MgV2O6 in #12 was studied in DFT-PBEsol, where its cell length a equals 9.872 Å, its unit-cell edge length b equals 3.461 Å, its c equals 7.001 Å, its volumetric mass density equals 3.116 g/cm^3, its average nearest-neighbor distance ⟨d_NN⟩ equals 1.737 Å and its conventional-cell β equals 98.07 degrees. When it is measured, a = 9.28, b = 3.501, c = 6.731 Å (powder, X-ray diffraction, on the paper's own axes).
Within DFT-PBE, a Co-on-Ni substitution (Co_Ni) in CaF2-type NiSi2 (1 in 8) is found to have a cell length a of 5.425 Å, an average distance from the dopant site to its 8 nearest neighbors of 2.321 Å and an atomic volume change ΔΩ/Ω_0 of -1.084 %.
A Ni-on-Si substitution (Ni_Si) (next to 6 Co, 1 Pt and 6 Si) in Co3PtSi4 in #146 (25% Ni) was studied in DFT-PBEsol, where its cell length a equals 6.231 Å, its c equals 8.156 Å, its average distance from the dopant site to its 13 nearest neighbors equals 2.586 Å and its atomic volume change ΔΩ/Ω_0 equals -0.309 %.
Sb substituting for As in In4P3As in Amm2 (1 in 4) was studied in DFT-PBE, where its cell length a equals 4.264 Å, its unit-cell edge length b equals 8.530 Å, its c equals 12.05 Å, its average distance from the dopant site to its 4 nearest neighbors equals 2.771 Å and its atomic volume change ΔΩ/Ω_0 equals 1.397 %.
An Al-on-Zn substitution (Al_Zn) (site 2 of 2) in ordered Mg0.25Cd0.25Zn0.5O in #6 (1 in 8) was studied in DFT-PBE, where its cell length a equals 5.418 Å, its unit-cell edge length b equals 3.342 Å, its c equals 5.888 Å, its average distance from the dopant site to its 4 nearest neighbors equals 1.807 Å and its atomic volume change ΔΩ/Ω_0 equals -0.599 %.
B2CS in R3m was studied in DFT-PBEsol, where its cell length a equals 2.892 Å and its c equals 14.74 Å.
W2MoSi6 in #71 was studied in DFT-PBE, where its cell length a equals 3.226 Å, its unit-cell edge length b equals 7.869 Å, its c equals 9.678 Å, its volumetric mass density equals 8.546 g/cm^3, its average nearest-neighbor distance ⟨d_NN⟩ equals 2.609 Å and its separation of the closest pair of atoms equals 2.599 Å.
A Te-on-Se substitution (Te_Se) (next to 2 Nb and 1 W) in NbWS3Se in #1 (1 in 4) was studied in r²SCAN+D3(BJ), where its cell length a equals 3.292 Å, its unit-cell edge length b equals 5.714 Å, its c equals 12.93 Å, its average distance from the dopant site to its 3 nearest neighbors equals 2.747 Å and its atomic volume change ΔΩ/Ω_0 equals 1.503 %.
I substituting for Br in Li5Cl3Br2 in R-3m (1 in 8) was studied in DFT (LDA), where its cell length a equals 3.651 Å, its c equals 44.51 Å, its average distance from the dopant site to its 6 nearest neighbors equals 2.739 Å and its atomic volume change ΔΩ/Ω_0 equals 1.861 %.
MnCo3 in Pm-3m was studied in DFT-PBEsol (remark: doubtful), where its cell length a equals 3.425 Å, its volumetric mass density equals 9.580 g/cm^3, its average nearest-neighbor distance ⟨d_NN⟩ equals 2.422 Å and its separation of the closest pair of atoms equals 2.422 Å.
Within DFT-PBEsol, orthorhombic Co2Si is found to have a cell length a of 4.806 Å, a unit-cell edge length b of 3.672 Å, a c of 6.970 Å, a volumetric mass density of 7.883 g/cm^3, an average nearest-neighbor distance ⟨d_NN⟩ of 2.281 Å and a separation of the closest pair of atoms of 2.269 Å. In experiments on Co2Si (Pnma), a = 4.918, b = 3.738, c = 7.109 Å (diffraction, on the paper's own axes) and the density is 7.28 g/cm³ (C37).
Within DFT-PBEsol, ordered Rb0.5K0.5Tl2Bi in #166 is found to have a cell length a of 5.686 Å and a c of 27.68 Å.
P substituting for O (next to 2 Ti) in BaTiO3 in Amm2 (1 in 18) was studied in DFT-PBE, where its cell length a equals 4.302 Å, its unit-cell edge length b equals 5.884 Å, its c equals 5.897 Å, its average distance from the dopant site to its 2 nearest neighbors equals 2.400 Å and its atomic volume change ΔΩ/Ω_0 equals 9.713 %.
A Ga-on-Si substitution (Ga_Si) in fluorite-type CoSi2 in #225 (1 in 16) was studied in DFT-PBE, where its cell length a equals 5.381 Å, its average distance from the dopant site to its 4 nearest neighbors equals 2.387 Å and its atomic volume change ΔΩ/Ω_0 equals 1.205 %.
A Cd-on-Pt substitution (Cd_Pt) in PtAsCu6 in #225 (1 in 4) was studied in DFT-PBE, where its cell length a equals 7.518 Å, its average distance from the dopant site to its 12 nearest neighbors equals 2.696 Å and its atomic volume change ΔΩ/Ω_0 equals 1.263 %.
Within DFT-PBEsol, TiCrO4 in #31 is found to have a cell length a of 2.910 Å, a unit-cell edge length b of 9.230 Å, a c of 4.777 Å, a volumetric mass density of 4.240 g/cm^3, an average nearest-neighbor distance ⟨d_NN⟩ of 1.880 Å and a separation of the closest pair of atoms of 1.832 Å.
Within DFT-PBEsol, Cd2NF in #166 is found to have a cell length a of 3.440 Å, a c of 16.53 Å, a volumetric mass density of 7.582 g/cm^3, an average nearest-neighbor distance ⟨d_NN⟩ of 2.363 Å and a separation of the closest pair of atoms of 2.303 Å.
Within DFT-PBE, a (001) film of WSi2 (about 12 Å thick) is found to have a cell length a of 3.229 Å, an average nearest-neighbor distance ⟨d_NN⟩ of 2.574 Å and a distance between the outermost atomic planes of 10.35 Å.
A Zr-on-Sc substitution (Zr_Sc) in ordered Sc0.25Ga0.5Al0.25N in #156 (1 in 4) was studied in DFT-PBE, where its cell length a equals 3.273 Å, its c equals 10.60 Å, its average distance from the dopant site to its 4 nearest neighbors equals 2.071 Å and its atomic volume change ΔΩ/Ω_0 equals 0.850 %.
Within DFT-PBEsol, an Al-on-Sn substitution (Al_Sn) in ordered Si0.5Sn0.5 in #166 (7.14% Al) is found to have a cell length a of 4.132 Å, a c of 21.29 Å, an average distance from the dopant site to its 4 nearest neighbors of 2.551 Å and an atomic volume change ΔΩ/Ω_0 of -1.744 %.
A Cu-on-Zn substitution (Cu_Zn) in ordered Mg0.25Zn0.75O in #215 (8.33% Cu) was studied in DFT-PBE, where its cell length a equals 4.610 Å, its average distance from the dopant site to its 4 nearest neighbors equals 2.008 Å and its atomic volume change ΔΩ/Ω_0 equals -0.300 %.
Ga3AsSb2 in I-4m2 was studied in DFT-r2SCAN, where its cell length a equals 4.235 Å, its c equals 17.89 Å, its volumetric mass density equals 5.459 g/cm^3, its average nearest-neighbor distance ⟨d_NN⟩ equals 2.572 Å and its separation of the closest pair of atoms equals 2.514 Å.
Pd4S in #114 was studied in DFT-r2SCAN, where its cell length a equals 5.150 Å and its c equals 5.616 Å. As measured, Pd4S (P-421c) has a = 5.115, c = 5.59 Å (tetragonal, Pd4Se type).
Within DFT-PBE, a Fe-on-Ti substitution (Fe_Ti) in cubic SrTiO3 in #221 (1 in 8) is found to have a cell length a of 3.928 Å, an average distance from the dopant site to its 6 nearest neighbors of 1.951 Å and an atomic volume change ΔΩ/Ω_0 of -0.640 %.